PBE+D3(BJ) run on Cl4N4SnTiZr2 (space group Fmm2) finished: GH = 26.87 GPa, Young's modulus (Voigt–Reuss–Hill average) = 65.79 GPa, maximum phonon frequency at Γ (simulation cell) = 773.7 1/cm, ΔE_mix vs. Pmm2 ZrTiN2Cl2 and Pmm2 ZrSnN2Cl2 = 1.745 meV/atom, Poisson's ratio (Hill) = 0.224
MACE-MPA-0 (machine-learned potential) run on Bi3K2S6Tl (space group C2/m) finished: GH = 20.13 GPa, Young's modulus (Voigt–Reuss–Hill average) = 51.10 GPa, maximum phonon frequency at Γ (simulation cell) = 231.3 1/cm, ΔE_mix vs. R-3m TlBiS2 and R-3m KBiS2 = -4.415 meV/atom, Poisson's ratio (Hill) = 0.269, aggregate compressional wave velocity VP = 3.421 km/s
PET-OMat-S (machine-learned potential) run on N6NbTa5 (space group P-62m) finished: GH = 174.6 GPa, Young's modulus (Voigt–Reuss–Hill average) = 441.0 GPa, elastic constant C11 = 512.3 GPa, elastic constant C12 = 217.8 GPa, elastic constant C13 = 173.3 GPa, elastic constant C33 = 637.2 GPa
MACE-MPA-0 (machine-learned potential) run on Zn4Hg4S4TeSe3 (space group P3m1) finished: GH = 18.02 GPa, Young's modulus (Voigt–Reuss–Hill average) = 48.21 GPa, elastic constant C11 = 71.39 GPa, elastic constant C12 = 37.89 GPa, elastic constant C13 = 32.20 GPa, elastic constant C33 = 102.0 GPa
PET-OMat-S+D3(BJ) (machine-learned potential) run on BiSbSeTe2 (space group R3m) finished: GH = 22.04 GPa, Young's modulus (Voigt–Reuss–Hill average) = 56.62 GPa, elastic constant C11 = 82.03 GPa, elastic constant C12 = 25.86 GPa, elastic constant C13 = 33.02 GPa, elastic constant C33 = 52.43 GPa
GGA-PBEsol run on Ge2N8SiSn3 (space group Pm) finished: GH = 48.54 GPa, Young's modulus (Voigt–Reuss–Hill average) = 130.7 GPa, Poisson's ratio (Hill) = 0.346, empirical Vickers hardness estimate = 7.330 GPa
EAM (force field) run on Ag2Mo3Pt2W (space group Pm) finished: GH = 34.10 GPa, Young's modulus (Voigt–Reuss–Hill average) = 94.69 GPa
PET-OMat-S (machine-learned potential) run on Ir3O8W (space group P2/m) finished: GH = 91.41 GPa, Young's modulus (Voigt–Reuss–Hill average) = 244.9 GPa, maximum phonon frequency at Γ (simulation cell) = 732.7 1/cm
SevenNet-0 (machine-learned potential) run on AgCaP (space group P-62m) finished: GH = 23.30 GPa, Young's modulus (Voigt–Reuss–Hill average) = 62.74 GPa, elastic constant C11 = 100.8 GPa, elastic constant C12 = 53.09 GPa, elastic constant C13 = 49.48 GPa, elastic constant C33 = 106.6 GPa
GGA-PBEsol run on Mg3Zn2O5 (space group C2/m) finished: GH = 99.28 GPa, Young's modulus (Voigt–Reuss–Hill average) = 249.4 GPa
MACE-MPA-0 (machine-learned potential) run on TaNb3P4 (space group C2) finished: GH = 116.0 GPa, Young's modulus (Voigt–Reuss–Hill average) = 293.3 GPa, maximum phonon frequency at Γ (simulation cell) = 293.6 1/cm, ΔE_mix vs. I41md NbP and I41md TaP = 0.887 meV/atom, Poisson's ratio (Hill) = 0.265, aggregate compressional wave velocity VP = 6.811 km/s
MACE-MPA-0 (machine-learned potential) run on W3Ge2Si4 (space group C2/m) finished: GH = 173.3 GPa, Young's modulus (Voigt–Reuss–Hill average) = 425.2 GPa
SevenNet-l3i5 (machine-learned potential) run on CrNiTe2 (space group Imm2) finished: GH = 25.84 GPa, Young's modulus (Voigt–Reuss–Hill average) = 69.46 GPa
PET-OMat-S (machine-learned potential) run on HfZr7C6N2 (space group C2/m) finished: GH = 162.1 GPa, Young's modulus (Voigt–Reuss–Hill average) = 391.2 GPa, maximum phonon frequency at Γ (simulation cell) = 650.5 1/cm, ΔE_mix vs. C2/m HfZr7N8 and C2/m HfZr7C8 = -46.21 meV/atom, Poisson's ratio (Hill) = 0.206, aggregate compressional wave velocity VP = 7.668 km/s
PET-OMat-S (machine-learned potential) run on Nb2VCN2 (space group I4/mmm) finished: GH = 130.0 GPa, Young's modulus (Voigt–Reuss–Hill average) = 334.6 GPa, elastic constant C11 = 484.3 GPa, elastic constant C12 = 270.7 GPa, elastic constant C13 = 116.5 GPa, elastic constant C33 = 422.3 GPa
GGA-PBEsol run on AlInO3 (space group R32) finished: GH = 90.11 GPa, Young's modulus (Voigt–Reuss–Hill average) = 235.2 GPa, elastic constant C11 = 355.2 GPa, elastic constant C12 = 169.9 GPa
PET-MAD-S 1.6 (machine-learned potential) run on As2GaIn3Sb2 (space group Cm) finished: GH = 24.57 GPa, Young's modulus (Voigt–Reuss–Hill average) = 63.30 GPa, Poisson's ratio (Hill) = 0.288, empirical Vickers hardness estimate = 3.709 GPa, aggregate compressional wave velocity VP = 3.849 km/s, aggregate shear-wave velocity VS = 2.099 km/s
MACE-MPA-0 (machine-learned potential) run on GePt2Si (space group Pmn2_1) finished: GH = 53.77 GPa, Young's modulus (Voigt–Reuss–Hill average) = 146.0 GPa, maximum phonon frequency at Γ (simulation cell) = 355.0 1/cm, Poisson's ratio (Hill) = 0.357, aggregate compressional wave velocity VP = 4.356 km/s, aggregate shear-wave velocity VS = 2.052 km/s
MACE-MPA-0 (machine-learned potential) run on GaInN6ScY3 (space group Cm) finished: GH = 61.05 GPa, Young's modulus (Voigt–Reuss–Hill average) = 156.7 GPa, maximum phonon frequency at Γ (simulation cell) = 557.8 1/cm, Poisson's ratio (Hill) = 0.283, aggregate compressional wave velocity VP = 5.748 km/s, aggregate shear-wave velocity VS = 3.160 km/s
PET-MAD-S 1.6 (machine-learned potential) run on AuBi2PdSn6 (space group P2) finished: GH = 15.46 GPa, Young's modulus (Voigt–Reuss–Hill average) = 42.33 GPa, Poisson's ratio (Hill) = 0.369, aggregate compressional wave velocity VP = 2.859 km/s, aggregate shear-wave velocity VS = 1.302 km/s, Debye temperature from elastic constants = 147.3 K
GGA-PBE run on Cd4SSe2Te (space group Cm) finished: GH = 14.46 GPa, Young's modulus (Voigt–Reuss–Hill average) = 39.05 GPa, maximum phonon frequency at Γ (simulation cell) = 237.4 1/cm, ΔE_mix vs. Cm Cd2SSe and Cm Cd2TeSe = 12.48 meV/atom, Poisson's ratio (Hill) = 0.350, aggregate compressional wave velocity VP = 3.458 km/s
EAM (force field) run on Co2CuNi3 (space group Cm) finished: GH = 69.95 GPa, Young's modulus (Voigt–Reuss–Hill average) = 183.5 GPa, maximum phonon frequency at Γ (simulation cell) = 306.7 1/cm, ΔE_mix vs. Cm Co5Cu and Cm Ni5Cu = 0.791 meV/atom, Poisson's ratio (Hill) = 0.312, aggregate compressional wave velocity VP = 5.377 km/s
PET-MAD-S 1.6 (machine-learned potential) run on AuCu3Pd2Sn6 (space group R3) finished: GH = 24.53 GPa, Young's modulus (Voigt–Reuss–Hill average) = 67.32 GPa, elastic constant C11 = 111.0 GPa, elastic constant C12 = 89.88 GPa, elastic constant C13 = 59.14 GPa, elastic constant C33 = 150.8 GPa
GGA-PBE run on Ag2BrCl (space group P4/mmm) finished: GH = 7.91 GPa, Young's modulus (Voigt–Reuss–Hill average) = 22.28 GPa, ΔE_mix vs. Fm-3m AgBr and Fm-3m AgCl = 4.332 meV/atom, Poisson's ratio (Hill) = 0.408, aggregate compressional wave velocity VP = 2.952 km/s, aggregate shear-wave velocity VS = 1.163 km/s
MACE-MPA-0 (machine-learned potential) run on Ta3Se2S2 (space group Cm) finished: GH = 59.52 GPa, Young's modulus (Voigt–Reuss–Hill average) = 151.4 GPa, maximum phonon frequency at Γ (simulation cell) = 336.2 1/cm
Stillinger-Weber (force field) run on SSe2Te2Zn5 (space group Cm) finished: GH = 33.63 GPa, Young's modulus (Voigt–Reuss–Hill average) = 88.78 GPa, Poisson's ratio (Hill) = 0.320, aggregate compressional wave velocity VP = 4.931 km/s, aggregate shear-wave velocity VS = 2.536 km/s, Debye temperature from elastic constants = 291.0 K
MACE-MPA-0 (machine-learned potential) run on HfTiMo2O8 (space group P2) finished: GH = 33.02 GPa, Young's modulus (Voigt–Reuss–Hill average) = 92.20 GPa, maximum phonon frequency at Γ (simulation cell) = 704.0 1/cm, Poisson's ratio (Hill) = 0.396, aggregate compressional wave velocity VP = 5.834 km/s, aggregate shear-wave velocity VS = 2.420 km/s
PET-MAD-S 1.6 (machine-learned potential) run on InN4Sc2Y (space group I4/mmm) finished: GH = 122.5 GPa, Young's modulus (Voigt–Reuss–Hill average) = 299.9 GPa, elastic constant C11 = 330.6 GPa, elastic constant C12 = 92.58 GPa, elastic constant C13 = 112.9 GPa, elastic constant C33 = 336.5 GPa
PET-OMAD-S (machine-learned potential) run on zinc-blende InSb finished: GH = 23.44 GPa, Young's modulus (Voigt–Reuss–Hill average) = 60.59 GPa, elastic constant C11 = 69.50 GPa, elastic constant C12 = 38.18 GPa, elastic constant C44 = 30.72 GPa, Poisson's ratio (Hill) = 0.292; vs experimental value: shear modulus 24.2 GPa (zincblende, isotropic polycrystal average), Young's modulus 61.9 GPa (zincblende, isotropic polycrystal average), C11 64.7 GPa (cubic), C12 36.5 GPa (single crystal, 298 K, adiabatic), C44 30.2 GPa (single crystal, 300 K), Poisson's ratio 0.298 (isotropic average of measured elastic constants)
SevenNet-l3i5 (machine-learned potential) run on GeO6SnZn2 (space group R3) finished: GH = 34.99 GPa, Young's modulus (Voigt–Reuss–Hill average) = 96.95 GPa, elastic constant C11 = 276.5 GPa, elastic constant C12 = 131.3 GPa, elastic constant C13 = 72.44 GPa, elastic constant C33 = 200.1 GPa
PET-OMat-S+D3(BJ) (machine-learned potential) run on BrCl3N4Ti4 (space group Fmm2) finished: GH = 35.79 GPa, Young's modulus (Voigt–Reuss–Hill average) = 85.92 GPa, Poisson's ratio (Hill) = 0.200
MACE-MPA-0+D3(BJ) (machine-learned potential) run on GeI2LaY (space group R3m) finished: GH = 15.35 GPa, Young's modulus (Voigt–Reuss–Hill average) = 39.92 GPa, elastic constant C11 = 59.21 GPa, elastic constant C12 = 20.80 GPa, elastic constant C13 = 18.70 GPa, elastic constant C33 = 65.33 GPa